Calculations on SrBON in P2_1/c with HSE06 yield a calculated smallest valence-to-conduction band separation at the same k-point of 4.81 eV and a calculated electronic band gap Eg with SOC included of 4.77 eV.

Calculations on K3Mn4F12 in Im-3m with r²SCAN+U yield an unscreened intraband plasma energy of 1.82 eV, a ħω of the lowest plasmon of 1.38 eV, a width of the transparent window on the high-energy side of the plasmon of 6.87 eV, a solar absorptance αs (opaque) of 76 %, a visible light transmittance of a 10 nm film of 100 % and an avg. Im ε_inter for λ from 800 to 2500 nm of 0.56.

With HSE06, we obtain for C5H11CoNO7S in P21 a calculated smallest valence-to-conduction band separation at the same k-point of 4.79 eV.

Calculations on CoIrS4 in P2_1/c with r2SCAN yield a formation energy of -0.47 eV/atom.

With r²SCAN+rVV10, we obtain for Na2LaInCl6 in R3 a 5d-projected electron count per La site in the occupied bands of 1.5, a 4f-projected electron count per La site in the occupied bands of 0.2, a La 4f-band center vs. VBM (occupied states) of -2.16 eV, a 5s-projected electron count per In site in the occupied bands of 1.9, an In 5s-band center vs. VBM (occupied states) of -1.70 eV and a 5p-projected electron count per In site in the occupied bands of 0.7.

Calculations on TiCoRhGe in F-43m with r2SCAN yield an Im ε_inter at ħω = 0.5 eV of 0.03, an Im ε_inter at ħω = 0.75 eV of 0.05, an Im ε_inter at ħω = 1 eV of 15, an Im ε_inter at ħω = 1.25 eV of 20, an Im ε_inter at ħω = 1.5 eV of 16 and an Im ε_inter at ħω = 2 eV of 17.

Calculations on BaPtZn4 in Pmma with r2SCAN yield a color coordinate L* of 79, a redness (a*) of 6, a b* of 2 and a chroma (C*ab) of 7.

Calculations on La2Ti3O9 in I23 with r2SCAN yield a r2SCAN gap without SOC of 2.39 eV.

With r²SCAN+rVV10, we obtain for LiRhCl4 in P2/m an average volume per atom of 20.0 Å³/atom.

Calculations on CrNb3Se6 in P6_322 with r2SCAN yield a DOS(EF) of 0.23 per eV per atom.

Calculations on TlZnAlF6 in Imma with r2SCAN yield a mh* along b of 1.6 m_0, a hole eff. mass (c direction) of 10 m_0 and a m*h,a of 11 m_0.

Calculations on Ca2Pt9Ga6 in P6/mmm with r2SCAN yield a dNN(Pt–Ga) of 2.53 Å and a dNN(Ca–Pt) of 3.22 Å.

Calculations on C21H24O8S2 in P1 with r²SCAN+rVV10 yield a dNN(C–H) of 1.08 Å, a closest C–C contact distance of 1.38 Å, a dNN(C–O) of 1.42 Å and a dNN(O–S) of 1.43 Å.

With r2SCAN, we obtain for ScNiRu in Imma an unscreened intraband plasma energy of 4.02 eV, a minimum unscreened plasma energy over polarizations of 3.14 eV, a ħω of the lowest plasmon of 10.13 eV, a plasmonic quality factor −ε1/ε2 at 633 nm of 0.23, a solar absorptance αs (opaque) of 34 % and a visible light transmittance of a 10 nm film of 15 %.

Calculations on BaZnAsF in P4/nmm with r2SCAN yield a bulk-to-shear modulus ratio of 1.78, a longitudinal sound velocity of 4.11 km s⁻¹, a shear wave velocity of 2.33 km s⁻¹, a vm of 2.59 km s⁻¹, a Debye temperature of 277 K and a minimum lattice thermal conductivity of 0.63 W m⁻¹ K⁻¹. As measured, it has a Debye temperature of 292 K (polycrystal, calorimetric, T^3 term of the low-temperature specific heat).

With HSE06, we obtain for SrCo(AsO4)(OH) in P2_12_12_1 a largest unsigned sphere-projected magnetic moment among cobalt sites of 2.57 μ_B.

With r2SCAN, we obtain for ScFe2Al10 in Cmcm an average Bader volume of Sc of 12.0 Å^3, an average Bader volume of Fe of 30.3 Å^3 and an average Bader volume of Al of 12.1 Å^3.

With r2SCAN, we obtain for GeSi2P4 in P-42m an average volume per atom of 19.3 Å³/atom.

Calculations on NaMgPSO3·9H2O in P2_1 with r²SCAN+rVV10 shifted to the HSE06 gap yield a n(589 nm) at 19° from the a axis of 1.54, a n at 589 nm along the indicatrix axis 39° from the crystallographic c axis of 1.55 and a refractive index along the b axis at 589 nm of 1.57.

Calculations on SrZnMnSe3 in Cmcm with r2SCAN (remark: elastically unstable) yield a stiffness matrix element C11 of 109 GPa, a stiffness matrix element C12 of 30.9 GPa, a stiffness matrix element C13 of 27.8 GPa, a stiffness matrix element C22 of 78.3 GPa, a stiffness matrix element C23 of 20.6 GPa and a stiffness matrix element C33 of 55.3 GPa.

With r²SCAN shifted to the HSE06 gap, we obtain for K2Ag2PuS4 in C2/m a calculated E_onset − Eg of 0.29 eV, a direct absorption onset at α = 10 μm⁻¹ of 1.59 eV, a direct absorption coefficient at 589 nm of 12 per μm and an ideal solar cell efficiency η (thickness L = 0.5 μm, direct absorption) of 24.8 %.

Calculations on GdSb2 in Cmce with r²SCAN+rVV10 yield a formation energy of -0.89 eV/atom.

With r²SCAN+rVV10, we obtain for In4BiTe2 in C2/m a color coordinate L* of 74, a redness (a*) of 3, a b* of -4 and a chroma (C*ab) of 5.

With r2SCAN, we obtain for AlCrO4 in Cmmm a Curie transition temperature of 115 K, a mean-field transition temperature TMF of 178 K, a ΘCW of 178 K and a magnon bandwidth W of 168 meV.